How well do first-principles methods describe CuScO2 (R-3m)?

Band gap
- calculated, HSE06 hybrid DFT: 2.81 eV
- lab: 3.88 eV (optical gap, 3-layer polytype, powder, UV-vis absorption spectra)

Volume
- calculated, HSE06 hybrid DFT: 10.95 Å³/atom
- lab: 12.75 Å³/atom (diffraction)